| Compound | Space group | System | Theory | Remark | Volume [Å³/atom] | experiment |
|---|---|---|---|---|---|---|
| LiZnAuSn | F-43m | - | DFT (PBEsol) | - | 17.2 | - |
| CuO | P42/mmc | -2% uniaxial strain along [110] | DFT (PBE) | - | 11.2 | unstrained CuO (C2/c): volume 10.13 Å³/atom (diffraction) |
| ZrNb3C2N2 | P-3m1 | P-3m1-type order, 25% pairs of dissimilar atoms | DFT (r2SCAN) | - | 11.3 | - |
| CoPd3Ni2 | Amm2 | - | DFT (PBE) | - | 13.3 | - |
| WNi | P4/mmm | -0.8% biaxial strain in the (001) plane | DFT (r2SCAN) | - | 13.0 | - |
| Ce2Cl3Br3 | Pm | under uniaxial strain of -1.2% in the [010] direction | PET-OMat-S (machine-learned potential) | - | 29.3 | - |
| EuGeP2 | P3m1 | - | PET-OMat-S (machine-learned potential) | - | 27.7 | - |
| gray tin (Sn) | - | - | SevenNet-l3i5 (machine-learned potential) | - | 36.8 | volume 34.19 Å³/atom (diffraction) |
| PtNiGeSi | P21/m | -0.75% biaxial strain in the (100) plane | PET-OMAD-S (machine-learned potential) | - | 13.9 | - |
| Zn2SeTe | R3m | under uniaxial strain of +2% in the [0001] direction | SevenNet-0 (machine-learned potential) | - | 26.8 | - |
| YNi2B2C | I4/mmm | ε_biax = +1% in the (001) plane | DFT (PBE) | - | 11.0 | - |
| cubic perovskite CsCaCl3 | Pm-3m | - | DFT (PBEsol) | - | 30.7 | - |
| δ-TaN | - | - | LAK | - | 10.9 | TaN (P6/mmm): volume 11.31 Å³/atom (diffraction) |
| Sc4InN5 | C2/m | - | DFT (PBE) | - | 11.8 | - |
| YAgZnP2 | P3m1 | - | DFT (PBEsol) | - | 18.7 | - |
| ZrNb7N8 | C2/m | ε_biax = -1% in the (010) plane | PET-OMAD-S (machine-learned potential) | - | 10.6 | - |
| Zr3HfO8 | P-4m2 | - | MACE-MPA-0+D3(BJ) (machine-learned potential) | - | 11.4 | - |
| W3MoO12 | P4 | ε_biax = -3.6% in the (100) plane | PET-MAD-S 1.6 (machine-learned potential) | - | 12.9 | - |
| Ge7Si | Pmm2 | ε_biax = -1.5% in the (100) plane | GFN1-xTB (tight binding) | - | 23.6 | - |
| GeSi3 | P2/m | - | CHGNet 0.3.0 (machine-learned potential) | - | 21.3 | - |
| NaCuB2Te4 | I422 | at 4 GPa | DFT (PBEsol) | - | 19.7 | - |
| Hf3SnO8 | P-43m | - | SevenNet-l3i5 (machine-learned potential) | - | 11.3 | - |
| layered perovskite Sr2RuO4 | I4/mmm | ε_biax = -2.4% in the (001) plane | DFT (PBE) | - | 13.4 | unstrained Sr2RuO4 (I4/mmm): volume 13.63 Å³/atom (295 K, diffraction) |
| Ni2GeSi | Pmn2_1 | ε_biax = +1% in the (001) plane | DFT (PBEsol) | - | 12.6 | - |
| Si6GeSn5 | P3m1 | ε_biax = -2% in the (0001) plane | PET-OMat-S+D3(BJ) (machine-learned potential) | - | 25.3 | - |
| SnGeSe4 | P2_1/c | under uniaxial strain of -0.8% in the [010] direction | DFT-LDA | - | 24.7 | - |
| NbWAl10 | P312 | ε_biax = +1.5% in the (0001) plane | MACE-MPA-0 (machine-learned potential) | - | 15.8 | - |
| Ti2RhAl3 | Pmm2 | - | DFT (PBEsol) | - | 15.0 | - |
| YIn2Cu3O6 | C2/m | under uniaxial strain of -1.2% in the [001] direction | PET-OMAD-S (machine-learned potential) | - | 14.1 | - |
| TaW | Cmmm | - | PET-MAD-S 1.6 (machine-learned potential) | - | 16.9 | - |
| FeZnTe2 | R3m | - | SevenNet-0 (machine-learned potential) | not the ground state | 28.8 | - |
| W7Mo | C2/m | - | RPBE | - | 16.1 | - |